[r2SCAN meta-GGA] YScNi [P21/m]: r2SCAN electron-phonon resistivity at 300 K in the lowest-resistivity direction = 76.85 micro-ohm cm
[r2SCAN+rVV10] GeTe2 (germanium ditelluride) [P2_1/c]: formation energy = 0.0 eV per atom
[HSE06 hybrid DFT] Ga1 Sb1 Te1 [Pnma]: computed bandgap = 1.0 eV
[r2SCAN+rVV10] BaSnSb2 [Pnma], (100) surface: surface energy σ = 0.4 J m-2
[r2SCAN+rVV10] zinc-blende ZnTe, temperature: 300: lattice contribution to the c-axis thermal conductivity at 300 K from Boltzmann transport theory at the r2SCAN level = 20.55 W m⁻¹ K⁻¹ [experimental value: thermal conductivity = 18 W/(m K) (300 K)]
[r2SCAN meta-GGA] Li1 Nb8 O10 [I4_1/amd]: volumetric mass density = 6.43 g/cm^3, decomposition energy (negative if stable) = 99 meV atom⁻¹, cohesive energy per atom = 6.58 eV per atom, Fermi-level density of states = 0.40 per eV per atom
[HSE06 hybrid DFT] Ag2 Ba1 Ge1 S4 [I-42m]: formation energy = -0.9 eV per atom
[r2SCAN's bands fitted to HSE06's (with spin-orbit coupling)] Al2 Se1 Te2 [Cc], temperature: 600, bands: hse06, doping: 19: HSE06+SOC band gap of the bands used (negative for band overlap) = 2.69 eV
[r2SCAN meta-GGA] Ga3 Ho1 Ru1 [Pm-3m]: volumetric mass density = 9.21 g/cm^3, decomposition energy (negative if stable) = -3 meV atom⁻¹, Fermi-level density of states = 0.32 per eV per atom
[HSE06 hybrid DFT] wurtzite-derived Zn2PN3: lattice thermal conductivity along the a axis at 300 K from the Boltzmann transport equation with HSE06 = 29.17 W m⁻¹ K⁻¹, BTE-calculated LTC along the b axis at 300 K using HSE06 = 26.46 W m⁻¹ K⁻¹, lattice thermal cond. κ_latt ∥ c (T = 300 K, HSE06, Boltzmann eq.) = 32.44 W m⁻¹ K⁻¹, mean free path above which phonons carry half of the heat at 300 K (Boltzmann transport, HSE06) = 310.3 nm, orientation-averaged phonon thermal conductivity at 300 K excluding phonon-isotope scattering (BTE with the HSE06 hybrid functional) = 30.70 W m⁻¹ K⁻¹, fractional four-phonon scattering rate Γ4/Γ_tot of heat-carrying phonons at 300 K from the HSE06 Boltzmann transport equation (BTE) = 4.8 %
[r2SCAN meta-GGA] La1 Pd4 Sb2 [P4_2/mnm]: net spin moment = 0.0 Bohr magnetons per atom
[r2SCAN, harmonic] Mg3 Pd1 [P6_3/mmc]: lowest Γ-point optical phonon frequency (r2SCAN, negative if imaginary) = 72 cm⁻¹, highest Γ-point phonon frequency without LO-TO splitting (r2SCAN) = 301 cm⁻¹, minimum r2SCAN phonon frequency at cell-doubling zone-boundary points (negative if imaginary) = -46 cm⁻¹, largest imaginary phonon frequency (r2SCAN, given as negative, 0 if none) = -88 cm⁻¹, maximum phonon wavenumber at the r2SCAN level = 319 cm⁻¹
[r2SCAN meta-GGA] C2 Ho2 Te1 [C2/m] (remark: 4f moments left out): net spin moment = 0.0 Bohr magnetons per atom
[DD-RSH-CAM with spin-orbit coupling] ordered CdTe0.25S0.75 [I-42m]: computed minimum direct energy gap less the fundamental gap with the dielectric-dependent range-separated hybrid DD-RSH-CAM = 0.00 eV
[r2SCAN meta-GGA] CuSbS [Pnma] (remark: without scattering by electrons): lattice thermal conductivity along the a axis at 300 K from the Boltzmann transport equation with r2SCAN = 3.58 W m⁻¹ K⁻¹, κL along b at 300 K (r2SCAN, phonon BTE) = 6.17 W m⁻¹ K⁻¹, lattice contribution to the c-axis thermal conductivity at 300 K from Boltzmann transport theory at the r2SCAN level = 3.29 W m⁻¹ K⁻¹, direction-averaged phonon thermal conductivity of the isotopically pure crystal at 300 K from the Boltzmann transport equation with r2SCAN = 4.37 W m⁻¹ K⁻¹, max. principal κL (300 K, BTE, r2SCAN) = 6.17 W m⁻¹ K⁻¹
[r2SCAN meta-GGA] As2 Cr1 Fe1 [Pnnm]: formation energy = -0.2 eV per atom
[r2SCAN+U] CaAg2O4 [I41/a]: volumetric mass density = 5.99 g/cm^3, decomposition energy (negative if stable) = -82 meV atom⁻¹
[Ziman's formula (on r2SCAN's electron-phonon coupling, with PBEsol's spin-orbit correction)] Sc4Bi3Se [P-6m2], spin-orbit: if heavy: temperature coefficient of the phonon-limited resistivity at 300 K (r2SCAN, with any spin-orbit correction) = 0.365 % per K
[r2SCAN meta-GGA] CoSb2O4 [P42/mbc]: volumetric mass density = 5.65 g/cm^3, decomposition energy (negative if stable) = 12 meV atom⁻¹, cohesive energy per atom = 4.37 eV per atom
[r2SCAN+rVV10] Al1 Ga3 Sr3 [Imm2]: formation energy = -0.5 eV per atom
[r2SCAN meta-GGA] 2H-AuAlO2 [P6_3/mmc]: lattice thermal conductivity along the a axis at 300 K from the Boltzmann transport equation with r2SCAN = 39.84 W m⁻¹ K⁻¹, κL along b at 300 K (r2SCAN, phonon BTE) = 39.84 W m⁻¹ K⁻¹, lattice contribution to the c-axis thermal conductivity at 300 K from Boltzmann transport theory at the r2SCAN level = 35.78 W m⁻¹ K⁻¹, mean free path above which phonons carry half of the heat at 300 K (Boltzmann transport, r²SCAN) = 46.5 nm, direction-averaged phonon thermal conductivity of the isotopically pure crystal at 300 K from the Boltzmann transport equation with r2SCAN = 38.53 W m⁻¹ K⁻¹, four-phonon scattering rate of heat-carrying phonons normalized to their total rate at 300 K (Boltzmann equation, r2SCAN functional) = 11.3 %
[AMSET (on r2SCAN's bands)] BaAl2Se2S2 [Cccm]: electron drift mobility in the photodiode = 16.7 cm²/(V s), μp in the photodiode = 9.7 cm²/(V s)
[the bands' velocities (r2SCAN, with PBEsol's spin-orbit correction)] Nb1 W3 [Fm-3m]: ħω_p (r2SCAN, incl. any SOC correction) = 6.78 eV
[r2SCAN meta-GGA] Bi1 Ir1 O4 [C2/c]: maximum magnetic moment on an individual atom = 0.53 μ_B, saturation magnetisation μ_0M_s = 0.00 T, absolute value of the spin polarization at EF = 0.00 %, energy of the lowest non-ferromagnetic order relative to the ferromagnetic state = -10 meV per magnetic atom